DFT results

Ba<sub>2</sub>Ga<sub>2</sub>Se (No. 166) | r2SCAN+rVV10 | formation enthalpy -1.3 eV/atom
CsTaMoO<sub>6</sub> (No. 46) | r2SCAN, of the electrons alone, at long wavelengths | refractive index n 2.155 | birefringence Δn 0.141
Zn3(BO3)2 (C2/c) | DFT (r2SCAN) | V/N 11 Å3/atom; vs experimental value: volume 11.16 Å³/atom (diffraction)
cotunnite-type PbBr2 (Pnma) | r2SCAN+rVV10 | V/N 31 Å3/atom; vs experimental value: volume 30.32 Å³/atom (diffraction)
KFeSe<sub>2</sub> (No. 122) | DFT (r2SCAN) | largest site-resolved magnetic moment 3.46 μ_B | net magnetization 0.00 T; vs experimental value: KFeSe2 (C2/c): ordered moment 3 μB (powder, for Fe, neutron diffraction)
Hg<sub>2</sub>Sb<sub>2</sub>Te<sub>3</sub> (No. 166) | r2SCAN+rVV10 | V/N 31 Å3/atom
Li<sub>2</sub>YCu<sub>2</sub>Si<sub>2</sub> (No. 194) | DFT (r2SCAN) | crystal density 4.20 g/cm³ | decomposition energy ΔE<sub>d</sub> (compound minus competing phases) 28 meV per atom | cohesive energy (E<sub>coh</sub>) 3.94 eV/atom | density of states at the Fermi level 0.36 per eV per atom
TlPd3O4 (Fm-3m) | r2SCAN+rVV10 | theoretical electronic band gap 1.4 eV